formula & symmetry & system & theory & remark & magnetization M [μB/atom] & observed \\
\hline
Co$_4$IrHf & No. 216 & - & DFT-PBEsol & - & 1.00 & - \\
CuAl2-type iron digermanide & - & under 3 GPa & PBEsol+SOC & - & 0.37 & - \\
Hf1 O1 Sc2 V1 & P4/mmm & lattice fixed to that of Sc2HfNbO & DFT-PBEsol & - & 0.26 & - \\
Pt$_2$MnTi & No. 139 & - & DFT (r2SCAN) & - & 0.98 & - \\
FeMn2Pt2Ni4 & Immm & - & hybrid DFT (HSE06) & not the ground state; doubtful: it relaxed to a cell whose proportions differ from the given one's by over 8% & 1.73 & - \\
Ni3AgN & Pm-3m & -1.5% biaxial strain in the (001) plane & hybrid DFT (HSE06) & - & 0.26 & - \\
CrPbF$_6$ & No. 166 & - & DFT-PBEsol & - & 0.25 & - \\
SnMn$_2$Se$_4$ & No. 65 & lattice parameters set to Mn$_2$SnS$_4$ values & PBEsol+SOC & - & 0.00 & - \\
CdNiSnSe4 & I-4 & - & DFT (LDA) & not the ground state & 0.26 & - \\
CoMn$_2$Ge & No. 216 & under uniaxial strain of +1.5% in the [001] direction & DFT (LDA) & - & 0.75 & unstrained CoMn2Ge (F-43m): saturation moment per atom 0.7475 μB (polycrystal, 5 K, SQUID) \\
TaFeAuAl & F-43m & - & revTPSS & not the ground state & 0.39 & - \\
GaPtRhMn & No. 216 & lattice parameters set to MnRhPtAl values & WC & - & 1.14 & - \\
CoTa$_5$ & No. 65 & - & r2SCAN+rVV10 & - & 0.14 & - \\
Ni$_2$Mn$_3$ & No. 71 & - & AM05 & doubtful & 0.00 & - \\
NiCo$_3$ & No. 221 & - & HSEsol & - & 1.53 & - \\
awaruite (FeNi$_3$) & - & ε$_{biax}$ = -1.2% in the (001) plane & DFT (r2SCAN) & - & 1.32 & unstrained Fe0.25Ni0.75 (Pm-3m): saturation moment per atom 1.22 μB (single crystal, 300 K, atomically ordered, volume magnetization) \\
CrYF$_6$ & No. 148 & - & r2SCAN+rVV10 & - & 0.38 & - \\
Co$_2$Ti$_2$Dy & No. 139 & under uniaxial strain of -1.5% in the [100] direction & DFT (r2SCAN) & - & 1.02 & - \\
Li2 Mn1 Se4 Sn1 & I-4 & (001) in-plane biaxial strain of +1.5% & BLYP & - & 0.00 & - \\
Co8B3C & P422 & - & DFT (r2SCAN) & - & 0.88 & - \\
Mn$_2$Ca$_2$Ge$_2$C & No. 12 & - & DFT (r2SCAN) & doubtful: the run may have ended in a false, metastable or unconverged electronic or spin state & 0.63 & - \\
Pt$_9$NiMn$_2$ & No. 164 & - & AM05 & - & 0.79 & - \\
Ag$_4$TiY & No. 65 & lattice parameters set to YScAg$_4$ values & hybrid DFT (HSE06) & - & 0.20 & - \\
CeRbS$_2$ & No. 166 & - & DFT-PBEsol & - & 0.25 & - \\